Simulation summary

Ba₂SrAlGe₂ (space group Ibam, orthorhombic) / r2SCAN / μ_0M_s 0.057 T / spin polarisation at the Fermi level 86 %
Li₃Tl₃CrBr₈ (space group C2/m, monoclinic) / r2SCAN+U+rVV10 / μ_0M_s 0.11 T
NbNiIrGa (space group I-4m2) / r2SCAN / μ_0M_s 0.20 T / spin polarisation at the Fermi level 38 %
V₂Rh₃Pd (space group Cmmm, orthorhombic) / r2SCAN / μ_0M_s 0.22 T / spin polarisation at the Fermi level 44 %
K₆TcP₄ (space group P6₃mc, hexagonal) / r2SCAN+rVV10 / μ_0M_s 0.034 T / spin polarisation at the Fermi level 98 %
Tl₂Bi₂NpS₆ (space group C2/m, monoclinic) / r2SCAN+rVV10 / μ_0M_s 0.11 T
Ca₃YMg₄ (space group P4/mmm, tetragonal) / r2SCAN / μ_0M_s 0.018 T / spin polarisation at the Fermi level -5 %
NiPt (space group Cmmm, orthorhombic) / r2SCAN / μ_0M_s 0.52 T / spin polarisation at the Fermi level -58 %; vs experimental value: Ni0.5Pt0.5 (alloy, Fm-3m): saturation moment per atom 0.22 μB (average moment per atom)